{"formula": "Mg3Zn3SSe5", "sg": "Cm", "case": "(010) surface, 18.5 Å film", "xc": "DFT-PBE", "calculated direct band gap [eV]": 1.965}
{"formula": "2H-aluminum monophosphide", "case": "(10-10) slab, 13.4 Å thick layer", "measured": "bulk AlP (F-43m): smallest direct gap = 3.62 eV", "xc": "PBE0@PBE", "calculated direct band gap [eV]": 3.356}
{"formula": "gallium(III) antimonide-I", "case": "(110) slab, 8.6 Å thick layer", "measured": "bulk GaSb (sphalerite, F-43m): band gap = 0.72 eV", "xc": "HSE06@PBE", "calculated direct band gap [eV]": 1.579}
{"formula": "KMo3S3", "sg": "P63/m", "case": "(0001) surface, 4.4 Å film", "xc": "hybrid DFT (HSE06)", "calculated direct band gap [eV]": 0.832}
{"formula": "lanthanum yttriate (LaYO3)", "sg": "P3m1", "case": "(11-20) slab, 5.7 Å thick layer", "xc": "HSE06@PBE", "calculated direct band gap [eV]": 4.011}
{"formula": "Sn5MgO6", "sg": "Pmm2", "xc": "HSE06@PBE", "calculated direct band gap [eV]": 2.175}
{"formula": "CsCl-type CsH", "sg": "Pm-3m", "case": "(110) surface, 5.4 Å film", "measured": "CsH (Fm-3m): band gap = 4.4 eV (at zero pressure)", "xc": "hybrid DFT (HSE06)", "calculated direct band gap [eV]": 3.464}
{"formula": "chalcopyrite magnesium silicon nitride", "case": "(110) slab, 14.7 Å thick layer", "measured": "MgSiN2 (Pna21): smallest direct gap = 6.35 eV (film, optical transmittance)", "xc": "HSE06@PBE", "calculated direct band gap [eV]": 4.253}